Within DFT-HSE06, the (010) AlIn$_2$PSb$_2$ surface (Imm2) (8.8 Å thick film) is found to have a VBM depth below vacuum of 4.9 eV.
Within RPBE, a Co$_{Fe}$ center in B$_4$CrFe (P-6m2) (on 1 of 4 sublattice sites) (remark: doubtful: it includes the strain energy of another functional's geometry) is found to have a ΔE$_{sub}$ of 0.2 eV.
A 2D form of alpha-Bi$_2$Se$_3$ (3L) was studied in HSE03, where its VBM depth below vacuum equals 5.8 eV.
Within PET-OMAD-S (machine-learned potential), AlGaN$_2$ (P3m1) is found to have an average volume per atom of 11 Å³/atom.
Within rSCAN, the (11-20) AlGaNP surface (P3m1) (10.6 Å thick film) is found to have a VBM depth below vacuum of 5.3 eV.
Within DFT-PBEsol, the (010) surface of Hf4CN3 (C2/m) (8.0 Å film) is found to have a work function Φ of 3.4 eV.
Within DFT-PBE, griceite (FLi) is found to have a lattice parameter a of 4.068 Å. Experiment gives it a = 4.027 Å (single crystal, from 2d spacing of (200) planes).
the (001) alpha-F$_2$Pb surface (Pnma) (3.8 Å thick film) was studied in HSE06@PBE, where its calculated band gap E$_g$ equals 5.8 eV. Measurements on bulk F2Pb (CaF2 type, Fm-3m) find a band gap of 5.0 eV (approximate).
2H-MoTe$_2$ was studied in rev-vdW-DF2, where its average volume per atom equals 25 Å³/atom. In experiments on MoTe2 (P63/mmc), the volume is 24.96 Å³/atom (diffraction).
Within DFT-r2SCAN, a Sn$_{Ge}$[0] center (site 2 of 2) in Ge$_2$N$_8$SiSn$_3$ (Pm) (28-atom supercell, referenced to the pure elements) is found to have a defect formation enthalpy ΔH$_f$ of 1.3 eV.
Pb substituting for Ga (next to 3 P and 1 Sb) in Ga2PSb (P3m1) (1 in 18) was studied in DFT-r2SCAN, where its ΔE$_{sub}$ equals 1.2 eV.
Within DFT-PBEsol, 6H-Ba$_4$O$_9$Ta$_2$ (P6$_3$/m) is found to have a ΔE$_f$ of -3.0 eV atom⁻¹.
A 2D form of GaInSe$_3$ (R3m) (1 layer thick) was studied in r²SCAN+rVV10, where its average electron effective mass equals 0.16 m_e.
Within PBE+rVV10L, a 2D form of S$_4$VW (C2/m) (2L) is found to have an electronic density of states near the Fermi level (within about 0.2 eV) of 0.503 states/eV per atom.
Within DFT-PBEsol, a v$_{Zn}$[0] center in AlSc$_2$Zn (Fm-3m) (32-atom simulation cell) is found to have an average outward breathing displacement of the defect's nearest neighbours of -0.075 Å and a displacement d$_{max}$ of the most displaced host atom of 0.075 Å.
Ge9Sn2C (Cm) was studied in GFN1-xTB (tight binding), where its B$_0$ equals 71 GPa.
the (010) AsNb$_2$P surface (Imm2) (3.4 Å thick film) was studied in optB88-vdW, where its VBM depth below vacuum equals 5.1 eV.
Within DFT-PBE, the (110) sphalerite TeZn surface (13.1 Å thick film) is found to have an electron affinity χ of 3.6 eV. In experiments on TeZn (cubic, F-43m), the electron affinity is 3.53 eV (298 K).
The (110) surface of NaH (Fm-3m) (3.4 Å film) was studied in DFT-PBE, where its surface energy per unit area equals 0.4 J/m2.
A Va$_{O}$[0] center (site 3 of 3) in O$_6$V$_2$Zn (C2) (36-atom simulation cell) was studied in DFT-PBE (remark: doubtful), where its maximum local spin moment equals 0.608 μB.
Within SevenNet-l3i5 (machine-learned potential), the (11-20) surface of ScAlO3 (R3c) (10.2 Å film) is found to have a surface energy per unit area of 1.4 J/m2.
the (11-20) FeMnNi surface (P3m1) (6.1 Å thick film) was studied in DFT-PBEsol (remark: doubtful), where its work function Φ equals 4.5 eV.
Al$_2$As$_7$Ga$_2$In$_4$Sb (Amm2) was studied in PBE+D3 (remark: doubtful: it includes the strain energy of another functional's geometry), where its mixing energy relative to In$_2$GaAlSb$_4$ and In$_2$GaAlAs$_4$ in the Pmm2 structure equals 5.665 meV atom⁻¹.
An As$_{Si}$ center (site 9 of 9) in GeSi$_9$ (R3m) (on 1 of 36 sublattice sites) was studied in DFT-PBE (remark: doubtful: it includes the strain energy of another functional's geometry), where its ΔE$_{sub}$ equals 0.4 eV.
the (11-20) w-InN surface (7.1 Å thick film) was studied in DFT-PBE (remark: doubtful: it includes the strain energy of another functional's geometry), where its surface energy per unit area equals 1.3 J/m2.
A Cd$_{Te}$[0] center in cubic CdTe (32-atom simulation cell) was studied in DFT-PBE (remark: doubtful: the moment doesn't fit the electron count, so bands are partly filled on this k-mesh), where its total spin moment per cell equals 0.593 μB and its maximum local spin moment equals 0.042 μB.
N substituting for O (site 3 of 5) in MgZn7O8 (Amm2) (4.17% N) was studied in DFT-PBEsol, where its lattice parameter a equals 3.220 Å, its b equals 12.87 Å, its unit-cell edge length c equals 9.103 Å, its mean dopant–neighbour distance over the 4 closest atoms equals 1.947 Å and its volume change per atom equals 0.060 %.
Within DFT-PBE, Al$_2$Ga$_2$InSb$_5$ (Imm2) is found to have an arithmetic mean of the Voigt and Reuss shear moduli of 26.89 GPa and a modulus of elasticity (Hill average) of 67.52 GPa.
The (100) surface of InAl2SbAs2 (Imm2) (6.3 Å film) was studied in DFT-PBEsol, where its electron affinity χ equals 4.9 eV.
Mg$_5$O$_7$Zn$_2$ (C2/m) was studied in PBE+D3, where its calculated smallest direct gap equals 3.355 eV.
Al$_6$AsP$_2$Sb$_3$ (Cm) was studied in DFT-r2SCAN, where its average volume per atom equals 25 Å³/atom.
Within DFT-PBEsol, Cs3RbO2 (R-3m) is found to have an average volume per atom of 33 Å³/atom.